Within r2SCAN+rVV10, Tl2Cu2SnSe4 in Ibam is found to have a shear modulus of elasticity of 12 GPa and a Young's modulus E of 33 GPa.

Within HSE06, RbNaSnSe2 in Pnma is found to have a computed band gap of 0.80 eV.

Within r²SCAN, Li<sub>2</sub>O<sub>6</sub>SiTe in P-31c, no. 163 is found to have an ε<sub>∞</sub> (r2SCAN) of 3.22.

Mg<sub>3</sub>PoSe<sub>2</sub> in P6<sub>3</sub>/mmc, no. 194 was studied in r2SCAN+rVV10, where its density equals 5.32 g/cm3, its decomposition energy ΔE<sub>d</sub> (compound minus competing phases) equals 64 meV atom⁻¹ and its E<sub>coh</sub> equals 3.38 eV/atom.

Within HSE06, ordered NpBr<sub>0.5</sub>Cl<sub>3.5</sub> in P1, no. 1 is found to have a computed smallest direct gap of 2.46 eV.

Within r2SCAN+U, As<sub>2</sub>CrO<sub>7</sub> in P2<sub>1</sub>/c, no. 14 is found to have a maximum local moment m<sub>max</sub> of 1.70 μ_B, a spontaneous magnetization of 0.17 T and an energy of the lowest non-ferromagnetic order relative to the ferromagnetic state of 2 meV per magnetic atom.

Within r²SCAN, Co4Be3As in Im-3m is found to have a formation energy of -0.19 eV/atom.

HfIr in P2<sub>1</sub>/m, no. 11 was studied in r²SCAN, where its computed band gap equals 0.00 eV.

Al<sub>2</sub>MgSe<sub>4</sub> in R-3m, no. 166 (species: Se) was studied in r2SCAN+rVV10, where its decomposition energy for Se(s) loss equals 1.70 eV per Se atom and its relative mass loss Δm/m<sub>0</sub> for the first Se removal step equals 60.1 %.

Within r²SCAN, K3FeAs2 in Ibam is found to have a formation energy of -0.44 eV/atom.

F<sub>4</sub>Na<sub>2</sub>Pt in P4/mmm, no. 123 was studied in HSE06, where its computed band gap equals 2.79 eV.

CaF<sub>6</sub>Sn<sub>2</sub> in Pnnm, no. 58 was studied in PBE, where its formation energy equals -2.79 eV/atom.

Cs2CuInBr6 in Fm-3m was studied in HSEsol, where its computed band gap equals 0.57 eV.

Within r²SCAN, Cs2PbSn in C2 is found to have a total magnetic moment per atom of 0.00 μB per atom.

Within r²SCAN, La3MnN4H in I4/mcm is found to have a total magnetic moment per atom of 0.00 μB per atom.

In experiments on TeF4 (P212121), the formation enthalpy is -1032.2 kJ/mol (298 K). Within r2SCAN+rVV10, tellurium(IV) fluoride (TeF<sub>4</sub>) in P2<sub>1</sub>2<sub>1</sub>2<sub>1</sub>, no. 19 is found to have a formation energy of -2.27 eV/atom.

Within r2SCAN+rVV10, BeHNaO<sub>5</sub>S in P2<sub>1</sub>/c, no. 14 is found to have a density of 2.42 g/cm3, a decomposition energy ΔE<sub>d</sub> (compound minus competing phases) of 24 meV atom⁻¹ and an E<sub>coh</sub> of 4.69 eV/atom.

F<sub>6</sub>HgPdRb<sub>2</sub> in P2<sub>1</sub>/c, no. 14 (transition: Néel) was studied in r2SCAN fit to orders, where its Weiss temperature θ from a fit to spin-configuration energies equals -296 K, its spin-wave bandwidth from exchange constants fitted to magnetic orderings equals 57 meV and its spin-wave velocity (total-energy mapping) equals 38.1 km s⁻¹.

Within PBE, Na3AlH4I2 in Cmcm is found to have a volume of 28.0 Å^3/atom.

MnPS<sub>4</sub> in I-4, no. 82 was studied in r²SCAN, where its formation energy equals -0.46 eV/atom.

Within r²SCAN, SrFe2Ge2 in Pmmn is found to have a maximum local moment m<sub>max</sub> of 2.79 μ_B, a spontaneous magnetization of 0.00 T, an abs(P(E<sub>F</sub>)) of 0.0 % and an energy of the lowest non-ferromagnetic order relative to the ferromagnetic state of -50.7 meV per magnetic atom.

Co<sub>6</sub>IrNi in Fm-3m, no. 225 was studied in r²SCAN, where its maximum local moment m<sub>max</sub> equals 2.05 μ_B, its spontaneous magnetization equals 1.66 T, its abs(P(E<sub>F</sub>)) equals 54 % and its energy of the lowest non-ferromagnetic order relative to the ferromagnetic state equals 142 meV per magnetic atom.

olivine GeMn<sub>2</sub>S<sub>4</sub> was studied in r²SCAN, where its total magnetic moment per atom equals 0.00 μB per atom.

BrCs<sub>2</sub>H in R-3m, no. 166 was studied in G0W0@r2SCAN, before the exciton, where its computed QP gap E<sub>g</sub> (G₀W₀, no e–h interaction) equals 5.54 eV.

Experiment gives CrF3 (rhombohedral VF3 type, R-3c) an ordered moment of 3 μB (for Cr, neutron diffraction). Within r2SCAN+U, CrF3 in Imma is found to have a maximum local moment m<sub>max</sub> of 2.39 μ_B, a spontaneous magnetization of 0.00 T and an energy of the lowest non-ferromagnetic order relative to the ferromagnetic state of -22 meV per magnetic atom.

Measurements on FeNaS2 (I222) find a volume of 22.84 Å³/atom (diffraction). FeNaS<sub>2</sub> in P1, no. 1 was studied in r²SCAN, where its volume equals 22.9 Å^3/atom.

B<sub>2</sub>KO<sub>6</sub>Ta in Pmn2<sub>1</sub>, no. 31 was studied in HSE06, where its formation energy equals -2.67 eV/atom.

Within r2SCAN+U, Fe2OF4 in I4/mmm is found to have a maximum local moment m<sub>max</sub> of 3.75 μ_B, a spontaneous magnetization of 0.00 T and an energy of the lowest non-ferromagnetic order relative to the ferromagnetic state of -290 meV per magnetic atom.

Within r2SCAN+rVV10, AcCrHO<sub>2</sub> in P4<sub>2</sub>/mnm, no. 136 is found to have a maximum local moment m<sub>max</sub> of 2.70 μ_B, a spontaneous magnetization of 0.00 T and an energy of the lowest non-ferromagnetic order relative to the ferromagnetic state of -139 meV per magnetic atom.

Cu<sub>2</sub>Ga<sub>2</sub>S<sub>5</sub>Zn in C2, no. 5 was studied in r²SCAN, where its formation energy equals -0.76 eV/atom.

CaFe2As2 in I4/mmm was studied in r²SCAN, where its bulk elastic modulus equals 62 GPa.

Lu<sub>2</sub>O<sub>6</sub>RbTa in P2<sub>1</sub>, no. 4 was studied in r2SCAN+rVV10, where its total magnetic moment per atom equals 0.00 μB per atom.